DFT results

According to r²SCAN, RbMgSbI6 (P312, #149) has a mean atomic volume of 46.3 Å³/atom.
At the r2SCAN+D3(BJ)-ATM level, ZrTi3C4 (I4/mmm, #139) shows an electronic DOS in a window of about ±0.2 eV centered on the Fermi energy of 0.128 states/eV per atom.
According to r²SCAN, Sc3Pd2Au (P4/mmm, #123) (lattice fixed to that of Sc3Pd2Ni) has a calculated energy band gap of 0.00 eV.
According to HISS+SOC, MoGeAs (P4/nmm, #129) has an electronic DOS in a window of about ±0.2 eV centered on the Fermi energy of 0.474 states/eV per atom.
At the GGA-PBEsol level, CaZnCl4 (I41/a, #88) shows a static relative permittivity of 9.7.
According to optB88-vdW, BiGaSb2S6 (R3m, #160) has a calculated lowest direct bandgap of 0.599 eV.
At the HSE06+D3(BJ) level, AsPTe3 (P2/m, #10) (remark: doubtful: the gap is so narrow that the bands may be crossed or inverted) shows a calculated energy band gap of 0.12 eV.
According to r2SCAN+rVV10, Fe2Pt3Ni (C2/m, #12) has a mean atomic volume of 13.5 Å³/atom.
According to GGA-PBEsol, In6N3PAs2 (P31m, #157) (at 8 GPa) has a mean atomic volume of 19.2 Å³/atom.
When unstrained Ag2ZnSiO4 (Pc) is measured, the volume is 12.98 Å³/atom (diffraction). According to PET-MAD-S 1.6 (machine-learned potential), Ag2ZnSiO4 (Pc, #7) (uniaxial strain ε = -0.5% along [001]) has a mean atomic volume of 13.0 Å³/atom.
According to HSE06+D3, CO (carbon monoxide) (Pnma, #62) has a minimum optical phonon frequency ω_min at the Γ point (imaginary modes negative) of 34.69 cm-1.
At the GGA-PBEsol level, NaLi2AgI4 (I-42m, #121) shows a static relative permittivity of 5.2.